Computed values

CoNiSi4 (I41/amd), -0.8% uniaxial strain along [110] by MACE-MPA-0 (machine-learned potential) => volume 13.1 Å³/atom
PtSi (platinum silicide) (P2₁3, cubic) by PW91 => volume 15.4 Å³/atom; vs experiment: PtSi (Pnma): volume = 14.79 Å³/atom (diffraction)